{"formula": "SnGe5Si2", "sg": "P3m1, no. 156", "xc": "DFT (r2SCAN)", "remark": "metallic, and in good metals electrons carry most of the heat; the lattice part leaves out scattering by electrons, so may be too high", "lowest optical phonon at the zone centre (negative if imaginary) [cm⁻¹]": 45.91, "mean lattice thermal conductivity at 300 K [W/(m K)]": 29.24, "lattice thermal conductivity across the c axis at 300 K [W/(m K)]": 34.78, "lattice thermal conductivity along the c axis at 300 K [W/(m K)]": 18.16, "mean lattice thermal conductivity at 300 K with a single isotope of each element [W/(m K)]": 32.55}
{"formula": "Mo", "sg": "Im-3m", "case": "+0.8% biaxial strain in the (110) plane", "xc": "DFT (LDA)", "density of states within about 0.2 eV of the Fermi level [states/eV per atom]": 0.601, "mean Fermi velocity [10⁵ m/s]": 8.128, "energy relative to the unstrained cell [meV/atom]": 3.051, "mean in-plane stress, positive in tension [GPa]": 3.776}
{"formula": "P", "sg": "P2/m, no. 10", "case": "-0.5% uniaxial strain along [010]", "experiment": "unstrained P (orthorhombic A17 black phosphorus, Cmce): highest zone-centre phonon 467 cm⁻¹ (Raman)", "xc": "HSE06+D3(BJ)", "remark": "without LO-TO splitting", "highest zone-center phonon frequency [cm-1]": 499}
{"formula": "ZrNi5", "sg": "Cmmm, no. 65", "case": "+1.6% uniaxial strain along [010], other dimensions held", "xc": "DFT (r2SCAN)", "density of states within about 0.2 eV of the Fermi level [states/eV per atom]": 1.022, "energy relative to the unstrained cell [meV/atom]": 2.536, "uniaxial stress, positive in tension [GPa]": 3.894}